Computed values

r²SCAN predicts that RbMnH₃ (P6₃/mmc, no. 194) (remark: With all its spins parallel, the crystal lies 34 meV per spin above this order in r2SCAN, which is far less than in the model. So its spins don't follow the model, and none of these values can be relied on) has a Neel temperature of 89 K.
r²SCAN predicts that AgRuO₃ (R-3, no. 148) has a Neel temperature of 136 K, a mean field temperature of 375 K, a Curie Weiss temperature of -652 K, a magnon bandwidth of 67 meV and a fastest magnon speed of 19 km/s.
r²SCAN predicts that La₂Rh₃Sn₅ (Ibam, no. 72) has a Neel temperature of 32 K.
r²SCAN gives VPd₂ (Immm, no. 71) a Neel temperature of 354 K and a slowest magnon speed of 45 km/s.
r²SCAN predicts that GaVI₄ (P2/m, no. 10) has a Neel temperature of 183 K.
r²SCAN gives NbFeCoZn (F-43m, no. 216) a Neel temperature of 626 K, a mean field temperature of 820 K, a magnon bandwidth of 651 meV and a fastest magnon speed of 130 km/s.
r2SCAN+rVV10 predicts that Ba₂GaTiSe₅ (Cmc2₁, no. 36) has a Neel temperature of 11 K, a mean field temperature of 71 K, a Curie Weiss temperature of 65 K and a fastest magnon speed of 3.5 km/s.
r²SCAN gives SrLaY₂Fe (P4/mmm, no. 123) a Neel temperature of 285 K, a mean field temperature of 386 K, a Curie Weiss temperature of 81 K, a magnon bandwidth of 203 meV and a fastest magnon speed of 65 km/s.
In the lab, MgV2O4 (Fd-3m) shows a Néel temperature of 45 K. r²SCAN predicts that MgV₂O₄ (Pbcm, no. 57) has a Neel temperature of 301 K, a magnon bandwidth of 174 meV, a fastest magnon speed of 50 km/s and a slowest magnon speed of 17 km/s.
r²SCAN gives Ti3FeAl3Si2 (P-62m) a Neel temperature of 101 K, a Curie Weiss temperature of 35 K and a magnon bandwidth of 104 meV.
r²SCAN gives WCoNi (Imm2, no. 44) a Neel temperature of 77 K, a mean field temperature of 120 K, a Curie Weiss temperature of -108 K, a magnon bandwidth of 88 meV, a fastest magnon speed of 30 km/s and a slowest magnon speed of 22 km/s.
As measured, NaNiF3 (Cmcm) has a Néel temperature of 22 K. r2SCAN+U gives post-perovskite NaNiF₃ a Neel temperature of 15 K.